DFT results

1. SrCaMg<sub>6</sub> (Amm2, no. 38): r2SCAN atomic volume 28 Å³ per atom
2. Mg<sub>3</sub>SiO<sub>4</sub>F<sub>2</sub> norbergite: r2SCAN atomic volume 11 Å³ per atom; vs measured: volume = 10.38 Å³/atom (296 K, diffraction)
3. Li<sub>7</sub>Fe<sub>5</sub>O<sub>12</sub> (C2, no. 5): r2SCAN+U atomic volume 9 Å³ per atom
4. AgAl<sub>5</sub>Se<sub>8</sub> (P-42m, no. 111): r2SCAN+rVV10 atomic volume 24 Å³ per atom